First-principles data

compound & space group & case & method & remark & result & experimental value \\
\hline
In3AlN4 & Pm & +1.5% biaxial strain in the (001) plane & r²SCAN & - & average electron effective mass 0.10 m_e & - \\
AuAgSc2 & Fm-3m & - & MACE-MPA-0 (machine-learned potential) & without LO-TO splitting & top zone-centre optical mode 177 1/cm & - \\
SiGe & P63mc & -4.5% biaxial strain in the (0001) plane, other dimensions held & DFT-LDA & doubtful: the gap is so narrow that the bands may be crossed or inverted & calculated lowest direct bandgap 0.790 eV & - \\
MnAu & Pm-3m & -0.5% uniaxial strain along [001] & r²SCAN & - & calculated band-gap energy 0.00 eV & unstrained MnAu (phase not stated): band gap = 0 eV (metallic, no gap) \\
Fe5Co4Pt & P4/mmm & - & GGA-PBEsol & - & formation energy per atom -0.04 eV per atom & - \\
TaNbN2 & Imm2 & - & PET-OMat-S (machine-learned potential) & - & volume per atom 11.0 Å³ per atom & - \\
MnCoPtNi & Pmmm & - & GGA-PBEsol & - & lattice constant a 3.586 angstrom; b 3.616 angstrom; c-axis lattice parameter 3.679 angstrom; density 12.80 g/cm^3; avg. NN distance rNN 2.546 angstrom; shortest bond length from Pt to its first coordination sphere 2.546 angstrom & - \\
SrZrCu4Si4 & P4mm & on the lattice of SrZrPd4Si4 & DFT-LDA & - & calculated band-gap energy 0.00 eV & - \\
Al2Ga6Te3Se3S2 & Pm & - & PBE+D3(BJ) & - & reciprocal of the direction-averaged inverse hole effective mass 0.264 m_e & - \\
LiPdGa2 & Fm-3m & at 5 GPa & DFT-LDA & - & DOS near EF (about ±0.2 eV) 0.201 states/eV per atom; average vF 11.32 10⁵ m/s & - \\
In2TeSe & P4/mmm & - & DFT-LDA & - & calculated band-gap energy 0.00 eV & - \\
rutile GeO2 & P42/mnm & -3% biaxial strain in the (001) plane & GGA-PBE & - & low-frequency dielectric constant 13.5 & unstrained GeO2 (P42/mnm): static permittivity = 14.5 (single crystal, in the basal plane, infrared reflectance) \\
BaSrIrO4 & I4mm & - & GGA-PBE & - & lattice constant a 4.003 angstrom; c-axis lattice parameter 13.16 angstrom; density 7.577 g/cm^3; avg. NN distance rNN 2.193 angstrom; shortest bond length from Ba to its first coordination sphere 2.567 angstrom; maximum distance from Ba to its first-shell neighbors 2.897 angstrom & - \\
V2RuNiSi2 & R3m & - & PET-OMat-S (machine-learned potential) & - & C11 223.4 GPa; C12 108.3 GPa; C13 136.5 GPa; C33 205.7 GPa; C44 -6.04 GPa & - \\
SiGe7 & P-43m & +1% biaxial strain in the (110) plane & r²SCAN & - & volume per atom 22.9 Å³ per atom & - \\
CdZnS2 & P3m1 & -3.6% uniaxial strain along [0001], other dimensions held & DFT-LDA & - & strain energy Es 11.56 meV per atom; applied uniaxial stress (σ > 0 for tension) -4.838 GPa & - \\